Computed values

HSE06 predicts that a neutral missing nitrogen atom (VN) (site 3 of 5) in C3 N5 Ta3 W5 (space group Pm, monoclinic) (cell size N_atoms = 32) has a density of states within about 0.4 eV of the Fermi level of 0.295 states/eV per atom.

rev-vdW-DF2 gives a two-dimensional structure of S8 Sn3 Ti1 (space group P2/m, monoclinic) (layer number N = 1) an electron affinity of 6.17 eV.

r²SCAN+D3(BJ) predicts that a neutral copper antisite on the yttrium site (CuY) in Cu1 Pt2 Y1 (space group P4/mmm, tetragonal) (cell size N_atoms = 32) has a density of states within about 0.4 eV of the Fermi level of 0.207 states/eV per atom.

r²SCAN+D3(BJ) predicts that a two-dimensional structure of Hf2 S10 Sn2 Zr1 (space group Cm, monoclinic) (layer number N = 1) has a hole mass (harmonic mean over directions) of 0.398 m_e.

PET-OMat-S (machine-learned potential) gives a neutral Cu vacancy in Ca4IrCu (space group C2/c) (24-atom cell, from the pure elements) a defect formation energy of 0.26 eV.

HSE06 predicts that an yttrium-on-barium substitution (YBa) in Ba2 La1 O6 Ta1 (space group R-3, rhombohedral) (doped with 25% yttrium) has a computed widest gap near the Fermi level of 4.700 eV and a computed gap between filled and empty levels of 0.000 eV.

HISS predicts that a (111) slab of Br6 Rb2 Re1 (space group Fm-3m, cubic) (slab thickness = 12.1 Å) (remark: not the ground state) has a largest spin moment on one atom of 2.346 μB.

r2SCAN gives a neutral oxygen interstitial (O_i) in beryllium monoxide (BeO) (space group P6_3/m, hexagonal) (36-atom simulation cell, Be-rich chemical potentials) a defect formation energy of 8.23 eV.

r2SCAN predicts that Ba1 O3 Sr3 (space group R3m, rhombohedral) has a transverse speed of sound in a polycrystal of 1.746 km/s and an elastic Debye temperature of 193.4 K.

PBEsol+DMFT gives C4 Hg1 Mn1 N4 S4 (space group P1, triclinic) a largest lasting moment of a d shell in the paramagnet of 4.708 μB and a largest instantaneous moment of a d shell of 4.740 μB.

r2SCAN predicts that a neutral tin antisite on the strontium site (SnSr) in Mg6 Sn3 Sr2 (space group P31m, trigonal) (cell size N_atoms = 33) has a density of states within about 0.4 eV of the Fermi level of 0.312 states/eV per atom.

r2SCAN predicts that Sc substituting for Al (6-fold site) in theta-Al2O3 (space group C2/m) (1 in 24) has a substitution energy of -0.87 eV.

PBEsol predicts that a magnesium-on-tin substitution (MgSn) in paolovite (Pd2Sn) (1 in every 8 substituted) has a substitution energy of -0.37 eV.

r2SCAN predicts that SnCuCr4Se8 (space group I-4m2) has a density of states within about 0.4 eV of the Fermi level of 0.213 states/eV per atom, a spin polarisation near the Fermi level of 43.60 % and a largest spin moment on one atom of 3.111 μB.

optB88-vdW gives a (11-20) slab of Cu2 Ga2 Mg1 Sr1 (space group P-3m1, trigonal) (slab thickness = 4.3 Å) a work function of 3.97 eV.

GAM gives a (110) slab of C3 N2 Ti8 (space group C2/m, monoclinic) (slab thickness = 5.1 Å) a work function of 3.40 eV.

r²SCAN+D3(BJ)-ATM predicts that a neutral missing selenium atom (VSe) (site 5 of 7) in ordered ZnS0.125Se0.875 (space group R3m, rhombohedral) (relative to the pure elements, supercell of 48 atoms) has a defect formation energy of 3.89 eV.

optPBE-vdW predicts that Cs2 Se4 Tl1 V1 (space group I-42m, tetragonal) has a mean electron mass of 1.33 m_e.

Experimentally, undoped ScVO4 (I41/amd) has an optical gap of 3.49 eV (77 K, lowest band of the luminescence excitation spectrum). PBEsol gives an yttrium-on-scandium substitution (Y_Sc) in zircon scandium orthovanadate (1 in every 6 substituted) a computed widest gap near the Fermi level of 2.655 eV and a computed gap between filled and empty levels of 2.655 eV.

PET-OMat-S (machine-learned potential) predicts that a chromium-on-vanadium substitution (Cr_V) in C1 Nb1 Sn1 V1 (space group P-3m1, trigonal) (1 in every 8 substituted) has a substitution energy of 0.88 eV.

vdW-DF-C09 gives La6InPb2 (space group P-62m) (remark: doubtful: it includes the strain energy of another functional's geometry) an energy of formation of -0.41 eV/atom.

HISS predicts that ordered Sn0.5Ge0.5O2 (space group I4_1md, tetragonal) has a computed smallest direct gap of 4.341 eV.

LDA gives a neutral missing gallium atom (VGa) in Ga1 Sc1 Zn2 (space group P4/mmm, tetragonal) (cell size N_atoms = 32) a density of states within about 0.4 eV of the Fermi level of 0.567 states/eV per atom.

r2SCAN predicts that a neutral Co-on-Pd antisite in Co3PdN (space group Pm-3m) (35-atom cell) has a mean outward shift of the defect site's first shell of neighbours of -0.068 Å and a largest shift of a host atom of 0.070 Å.